Computed values

Within r²SCAN, CsHTe (P2_1/m) (at 2 GPa) is found to have a volume per atom of 31 Å3/atom.
Within r²SCAN, CoGeHf (Pnma) ((010) in-plane biaxial strain of +4.5%) is found to have a volume per atom of 16 Å3/atom.
Within r²SCAN, N6S2TeZr6 (P-31m) is found to have a volume per atom of 15 Å3/atom.
Kr (krypton) (Fm-3m) (at 1.5 GPa) was studied in HSE06+D3, where its volume per atom equals 40 Å3/atom.
WTiSi2C4 (P3m1) (P3m1 order with 30% unlike pairs) was studied in PET-OMAD-S (machine-learned potential), where its volume per atom equals 12 Å3/atom.
Within r2SCAN+rVV10, Mn6SiC2F6 (P-31m) is found to have a volume per atom of 12 Å3/atom.
Within HSE06+D3, CIN (R3m) is found to have a volume per atom of 28 Å3/atom.
FeMn5 (Cm) was studied in GGA-PBEsol, where its volume per atom equals 10 Å3/atom.
Within BEEF-vdW, InNZr3 (Pm-3m) (under uniaxial strain of -3% in the [001] direction) is found to have a volume per atom of 19 Å3/atom.
Within GGA-PBEsol, AgPd2W (P4/mmm) (at 16 GPa) is found to have a volume per atom of 14 Å3/atom.
Within PET-OMat-S (machine-learned potential), Zn2Ge2PAs3 (Amm2) is found to have a volume per atom of 23 Å3/atom.
CaGeN4SiZn (I-4) ((001) in-plane biaxial strain of +2%) was studied in r²SCAN, where its volume per atom equals 12 Å3/atom.
La3Si2Zn4 (P-62m) was studied in r²SCAN, where its volume per atom equals 22 Å3/atom.
In experiments on TiSi2 (Fddd) at ambient pressure, the volume is 14.14 Å³/atom (diffraction). Within CHGNet 0.3.0 (machine-learned potential), hexagonal C40 titanium disilicide (at 1.5 GPa) is found to have a volume per atom of 14 Å3/atom.
NbS5TeW2 (Cm) ((010) in-plane biaxial strain of -1.5%) was studied in r2SCAN+D3(BJ), where its volume per atom equals 19 Å3/atom.
Within GGA-PBEsol, Ag2GaLa4Mg (R-3m) is found to have a volume per atom of 27 Å3/atom.
Experimentally, Ag2CaGe2 (I4/mmm) has a volume of 20.49 Å³/atom (diffraction). Ag2CaGe2 (I4/mmm) was studied in r²SCAN, where its volume per atom equals 20 Å3/atom.
MoSn3Se8 (P3m1) was studied in r2SCAN+rVV10, where its volume per atom equals 25 Å3/atom.
Experiment gives unstrained Zr2Si (I4/mcm) a volume of 19.39 Å³/atom (diffraction). Within MACE-MPA-0 (machine-learned potential), Zr2Si (I4/mcm) (+0.75% uniaxial strain along [001]) is found to have a volume per atom of 19 Å3/atom.
NaLaTi2O6 (sodium lanthanum titanate) (P4/mmm) (under uniaxial strain of -0.8% in the [110] direction) was studied in r²SCAN, where its volume per atom equals 12 Å3/atom.
Mg3S2Se (Cc) was studied in GGA-PBEsol, where its volume per atom equals 24 Å3/atom.
Within SevenNet-l3i5 (machine-learned potential), InO6Sc3 (R3) is found to have a volume per atom of 12 Å3/atom.
Within rVV10, BiCl6Cr (C2) is found to have a volume per atom of 27 Å3/atom.
Within GAM, ZrNi5 (C2/m) is found to have a volume per atom of 13 Å3/atom.
MgY2Se4 (Aem2) was studied in GGA-PBEsol, where its volume per atom equals 32 Å3/atom.
FePtCuNi2 (Cm) (R3m order with 40% unlike pairs) was studied in MACE-MPA-0 (machine-learned potential), where its volume per atom equals 13 Å3/atom.
Within r²SCAN, Fe8MgTi3 (R3m) (remark: doubtful) is found to have a volume per atom of 13 Å3/atom.
Within r²SCAN, Ag3Ba3Cd2Ge6In (F222) is found to have a volume per atom of 24 Å3/atom.
Experimentally, AsCu3S4 (Pmn21) has a volume of 18.27 Å³/atom (diffraction). Within LDA, AsCu3S4 (Fmm2) is found to have a volume per atom of 18 Å3/atom.
Within GGA-PBEsol, ScMnSi (Pnma) is found to have a volume per atom of 15 Å3/atom.
Within HSE06+D3, C10H12N4O5Te (P1) is found to have a volume per atom of 10 Å3/atom.
Within GGA-PBEsol, Ag2As4Mg2Sr3 (P-3m1) is found to have a volume per atom of 24 Å3/atom.